r²SCAN-L gives monoclinic ZnPbSn2Te4 [P2/m] (remark: doubtful: it includes the strain energy of another functional's geometry) an E_f of -0.3 eV atom⁻¹.
WC gives orthorhombic MgHg2Te3 [Cmc2_1] an E_f of -0.4 eV atom⁻¹.
r²SCAN+rVV10 gives cubic ScNbRh4 [F-43m] an E_f of -0.4 eV atom⁻¹.
RPA@r²SCAN gives cubic NbOsSb [F-43m] an E_f of -0.3 eV atom⁻¹.
r²SCAN+D3(BJ) gives monoclinic In2Sc3N5 [C2/m] an E_f of -1.3 eV atom⁻¹.
optB86b-vdW predicts that Cs2Fe4Se3S [Amm2] (remark: doubtful: it includes the strain energy of another functional's geometry) has an E_f of -0.6 eV atom⁻¹.
MACE-MPA-0 (machine-learned potential) gives cubic ReMn2Ga [Fm-3m] an E_f of 0.0 eV atom⁻¹.
DFT (PBEsol) predicts that Sc2AsPO6 [R3m] has an E_f of -2.5 eV atom⁻¹.
PET-OMat-S (machine-learned potential) gives orthorhombic Sr4SeTeS2 [Cmmm] an E_f of -2.0 eV atom⁻¹.
DFT (PBEsol) gives cubic TiOsIrAl [F-43m] an E_f of -0.9 eV atom⁻¹.
r2SCAN meta-GGA gives cubic InGa3Sb4 [P-43m] an E_f of -0.2 eV atom⁻¹.
SevenNet-0+D3(BJ) (machine-learned potential) predicts that β-BaHfP2O8 has an E_f of -3.0 eV atom⁻¹.
MS2 gives monoclinic AgAlSe2O8 [C2/m] (remark: doubtful: it includes the strain energy of another functional's geometry) an E_f of -1.1 eV atom⁻¹.
LAK gives AlVO4 [F-43m] an E_f of -2.9 eV atom⁻¹.
DFT (PBEsol) predicts that trigonal InAl5As6 [P3m1] has an E_f of -0.4 eV atom⁻¹.
r²SCAN+rVV10 gives monoclinic ZrRu2TaN4 [P2/m] (remark: doubtful: it includes the strain energy of another functional's geometry) an E_f of -0.7 eV atom⁻¹.
rSCAN gives rhombohedral Cd3HgSb4As3P [R3m] (remark: doubtful: it includes the strain energy of another functional's geometry) an E_f of 0.1 eV atom⁻¹.
DFT (PBEsol) gives trigonal Ca2CN2F2 [P-3m1] an E_f of -2.2 eV atom⁻¹.
PET-OMat-S (machine-learned potential) gives tetragonal TaMo5Pt2 [P-4m2] an E_f of -0.2 eV atom⁻¹.
HSE06 hybrid DFT predicts that rhombohedral LaNiAl4Ge2 [R-3m] has an E_f of -0.6 eV atom⁻¹.
r²SCAN+D3(BJ)+SOC predicts that rhombohedral In4GaN2Sb3 [R3m] (remark: doubtful: it includes the strain energy of another functional's geometry) has an E_f of 0.2 eV atom⁻¹.
r2SCAN meta-GGA gives trigonal HfMo2SiC4 [P3m1] an E_f of 0.0 eV atom⁻¹.
HSE06 hybrid DFT gives trigonal barium calcium tantalate (Ba3CaTa2O9) [P-3m1] an E_f of -3.1 eV atom⁻¹.
PET-MAD-S 1.6 (machine-learned potential) predicts that orthorhombic Ga4AsSb3 [Pmm2] has an E_f of -0.3 eV atom⁻¹.
HSE06 hybrid DFT predicts that monoclinic Ga4AlPN3Sb [Cm] has an E_f of -0.2 eV atom⁻¹.
rev-vdW-DF2 gives WMo2SSe5 [Cm] an E_f of -0.7 eV atom⁻¹.
DFT (PBEsol) predicts that hexagonal W5TiN6 [P-6m2] has an E_f of -0.6 eV atom⁻¹.
RPA@r²SCAN predicts that tetragonal LiO4Cl [I-42m] has an E_f of -0.5 eV atom⁻¹. In experiments on LiO4Cl (Pnma), the formation enthalpy is -381 kJ/mol (298.15 K, evaluated thermochemical table).
DFT-LDA predicts that orthorhombic Sr2Ni2SiGe5 [Amm2] (remark: doubtful: it includes the strain energy of another functional's geometry) has an E_f of -0.5 eV atom⁻¹.
r²SCAN+SOC gives monoclinic Ta2WN3 [Cm] an E_f of -0.9 eV atom⁻¹.
PET-OMAD-S (machine-learned potential) gives hexagonal Mo2Al2C [P6_3/mmc] an E_f of -0.2 eV atom⁻¹.
HSE06 hybrid DFT gives orthorhombic Ca2Mg2Au4AlGa [C222] an E_f of -0.6 eV atom⁻¹.